When Mg2PCl (R3m) is calculated with PBE+D3 (remark: without LO-TO splitting), the highest Γ-point phonon frequency is 401 cm-1. When orthorhombic niobium vanadium nitride (NbVN2) (Pmm2) (biaxial ε_∥ = +1.6%, (001) plane) is calculated with DFT (PBE), the N(E) within ~0.2 eV of E_F is 0.128 states/eV per atom, the E_strained − E_unstrained is 10.80 meV atom⁻¹ and the direction-averaged in-plane stress σ_ip (positive for tension) is 10.71 GPa. When rhombohedral BiAsSTe2 (R3m) is calculated with r2SCAN+D3(BJ), the formation energy is -0.08 eV atom⁻¹. When cubic cesium lead tribromide (at 3 GPa) is calculated with revPBE+SOC, the average volume per atom is 39.4 Å3/atom. Experimentally, CsPbBr3 (Pm-3m) at ambient pressure has a volume of 40.45 Å³/atom (diffraction). We ran DFT (PBE) on monoclinic Ca2Si2Se3Te3 (Cm) (remark: doubtful: it includes the strain energy of another functional's geometry) and found that its formation energy is -0.61 eV atom⁻¹. We ran DFT (PBEsol) on PbFe2HfO6 (P4/mmm) (at 6 GPa) and found that its a-axis length is 3.658 Å, its c lattice constant is 7.453 Å, its density is 9.879 g/cm^3, its average distance from each atom to its closest neighbor is 1.983 Å and its mean distance d_avg of the 12 nearest atoms from the Hf site is 2.439 Å. When an isolated sheet of InSbSe3 is calculated with HSE06 hybrid DFT, the calculated minimum direct energy gap is 1.734 eV. We ran DFT (PBEsol) on eskolaite (chromic oxide) (biaxial ε_∥ = +0.5%, (0001) plane) and found that its average volume per atom is 9.4 Å3/atom. When unstrained Cr2O3 (R-3c) is measured, the volume is 9.65 Å³/atom (diffraction). We ran PET-OMat-S (machine-learned potential) on tetragonal Ag2MnGeS4 (I-42m) (remark: not the ground state; without LO-TO splitting) and found that its highest Γ-point phonon frequency is 385 cm-1. We ran PBE+D3(BJ) on cadmium(II) telluride ([111] axis strained uniaxially by +1%) and found that its average volume per atom is 35.1 Å3/atom. Measurements on unstrained CdTe (F-43m) find a volume of 34.01 Å³/atom (diffraction). When rhombohedral Cd2Zn3S4Se (R3m) (at 1 GPa) is calculated with WC, the directional harmonic mean hole mass ⟨1/m_h*⟩⁻¹ is 0.327 mₑ. When tetragonal bismuth oxyselenide (I4/mmm) ([001] axis strained uniaxially by -1.6%) is calculated with HSE06@PBE, the calculated E_gap is 1.14 eV. We ran DFT (PBEsol) on WMoO6 (Amm2) (+1% biaxial strain in the (001) plane) and found that its average volume per atom is 14.1 Å3/atom. When tetragonal BaPbTiSnO6 (P4_2/mmc) is calculated with HSE06 hybrid DFT, the calculated E_gap is 4.00 eV. When monoclinic ZrGeSi2O8 (Pm) is calculated with DFT (PBE), the calculated minimum direct energy gap is 1.533 eV. When orthorhombic mercury zinc telluride (Hg2ZnTe3) (Imm2) is calculated with DFT (PBE), the d_max from Te to its first coordination shell is 2.880 Å.